DFT results

Q: What does PBEsol give for chalcopyrite ZnGeAs₂ (-2% [100] uniaxial strain) (remark: without LO-TO splitting)?
A: The top zone-centre optical mode is 270 cm⁻¹.
In experiments on unstrained ZnGeAs2 (I-42d), the highest zone-centre phonon is 276 cm⁻¹ (room-temperature micro-Raman).

Task: estimate the PBEsol result for MgTe (P4₂/mnm) (at a pressure of 4 GPa) (remark: doubtful: the result may have an error that comes from the set-up or the analysis; without LO-TO splitting).
Answer: top zone-centre optical mode 218 cm⁻¹

Task: estimate the rVV10 result for TaHf₂Se₂Te₄ (P3m1) (remark: without LO-TO splitting).
Answer: top zone-centre optical mode 208 cm⁻¹

Q: What does optB88-vdW give for ordered SnS₀.₅Se₀.₅ (I4₁/amd) (fixed Pb₂SSe cell) (remark: without LO-TO splitting)?
A: The top zone-centre optical mode is 140 cm⁻¹.

Task: estimate the PBEsol result for GeSi2C3 (P3m1) (on the lattice of TiSi2C3) (remark: without LO-TO splitting).
Answer: top zone-centre optical mode 869 cm⁻¹

Q: What does PBEsol give for Al₂In₂P₃As (R3m) (-1% [0001] uniaxial strain) (remark: without LO-TO splitting)?
A: The top zone-centre optical mode is 440 cm⁻¹.

Task: estimate the MACE-MPA-0 (machine-learned potential) result for Ga₂Cu₄Pt₅Ni (C2/m) (at a pressure of 8 GPa) (remark: without LO-TO splitting).
Answer: top zone-centre optical mode 245 cm⁻¹

Task: estimate the BLYP result for ZnAgAu₂ (P4/mmm) (at a pressure of 6 GPa) (remark: doubtful: the pseudopotential, basis or grid may have caused an error; without LO-TO splitting).
Answer: top zone-centre optical mode 168 cm⁻¹

Q: What does MACE-MPA-0 (machine-learned potential) give for Ga₄NP₂Sb (P3m1) (+2% strain along [1-100], no Poisson relaxation) (remark: without LO-TO splitting)?
A: The top zone-centre optical mode is 484 cm⁻¹.

Q: What does r²SCAN give for delafossite CoPdO₂ (R-3m) (+0.5% [0001] uniaxial strain) (remark: without LO-TO splitting)?
A: The top zone-centre optical mode is 706 cm⁻¹.
As measured, unstrained CoPdO2 (delafossite, R-3m) has a highest zone-centre phonon of 730 cm⁻¹ (single crystal).

Task: estimate the PBEsol result for Hg₄Sn₂Se₅Te (P3m1) (remark: without LO-TO splitting).
Answer: top zone-centre optical mode 180 cm⁻¹

Task: estimate the PBEsol result for KCsBrI (R3m) (+1% [0001] uniaxial strain) (remark: without LO-TO splitting).
Answer: top zone-centre optical mode 111 cm⁻¹

Q: What does PBEsol give for FeAgSb (P4/nmm) (remark: without LO-TO splitting)?
A: The top zone-centre optical mode is 233 cm⁻¹.

Task: estimate the PET-OMat-S+D3(BJ) (machine-learned potential) result for AsSb3Se4Te2 (Pm) (remark: without LO-TO splitting).
Answer: top zone-centre optical mode 191 cm⁻¹

Task: estimate the LDA result for GeSi₁₁ (Pmm2) (remark: without LO-TO splitting).
Answer: top zone-centre optical mode 509 cm⁻¹

Task: estimate the PBEsol result for InRhIrTa (I-4m2) (remark: without LO-TO splitting).
Answer: top zone-centre optical mode 199 cm⁻¹

Q: What does MACE-MPA-0 (machine-learned potential) give for Ca₂LiPO (P4/mmm) (remark: without LO-TO splitting)?
A: The top zone-centre optical mode is 524 cm⁻¹.

Task: estimate the PBEsol result for Pb2Sn3HgTe6 (Cm) (remark: without LO-TO splitting).
Answer: top zone-centre optical mode 115 cm⁻¹

Q: What does PBEsol give for Zn₃CdMg₂Te₆ (P3m1) (+2.4% (0001) biaxial strain, out-of-plane dimension fixed) (remark: without LO-TO splitting)?
A: The top zone-centre optical mode is 270 cm⁻¹.

Q: What does r²SCAN give for In₂TlCsBr₄ (P2/m) (fixed CsTlIn₂I₄ cell) (remark: without LO-TO splitting)?
A: The top zone-centre optical mode is 78 cm⁻¹.

Task: estimate the PET-OMat-S (machine-learned potential) result for SnMgLi₂S₄ (P2/m) (remark: without LO-TO splitting).
Answer: top zone-centre optical mode 346 cm⁻¹

Q: What does r²SCAN give for Bi₂Si₂O₇ (C2/m) (at a pressure of 12 GPa) (remark: without LO-TO splitting)?
A: The top zone-centre optical mode is 1014 cm⁻¹.

Task: estimate the r²SCAN result for Bi₄Ba₃O₉ (R32) (remark: without LO-TO splitting).
Answer: top zone-centre optical mode 625 cm⁻¹

Q: What does r²SCAN give for ordered CdS₀.₂₅Te₀.₇₅ (P3m1) (remark: without LO-TO splitting)?
A: The top zone-centre optical mode is 267 cm⁻¹.

Task: estimate the r²SCAN result for Ba₂H₃Cl (P-3m1) (remark: without LO-TO splitting).
Answer: top zone-centre optical mode 923 cm⁻¹

Task: estimate the rev-vdW-DF2 result for BaHfBi2 (R-3m) (remark: without LO-TO splitting).
Answer: top zone-centre optical mode 118 cm⁻¹

Q: What does PBEsol give for GaLaF₆ (R-3) (fixed LaRhF₆ cell) (remark: without LO-TO splitting)?
A: The top zone-centre optical mode is 596 cm⁻¹.

Task: estimate the r²SCAN result for Ta₃N₅ (Cmcm) (biaxial ε_∥ = +2.25%, (010) plane) (remark: without LO-TO splitting).
Answer: top zone-centre optical mode 877 cm⁻¹
Measurements on Ta3N5 (orthorhombic Ta3N5, Cmcm) find a highest zone-centre phonon of 910 cm⁻¹ (film, 300 K, Raman spectroscopy).

Task: estimate the PBEsol result for Hg₄CdSe₄Te (Imm2) (remark: without LO-TO splitting).
Answer: top zone-centre optical mode 174 cm⁻¹

Q: What does r²SCAN give for PtHfO₄ (I4₁md) (fixed GePtO₄ cell) (remark: without LO-TO splitting)?
A: The top zone-centre optical mode is 979 cm⁻¹.

Q: What does HSE06 give for Al₄Rh (R-3m) (remark: without LO-TO splitting)?
A: The top zone-centre optical mode is 373 cm⁻¹.

Task: estimate the PET-OMAD-S (machine-learned potential) result for ScCN₂F (Cmcm) (remark: without LO-TO splitting).
Answer: top zone-centre optical mode 2088 cm⁻¹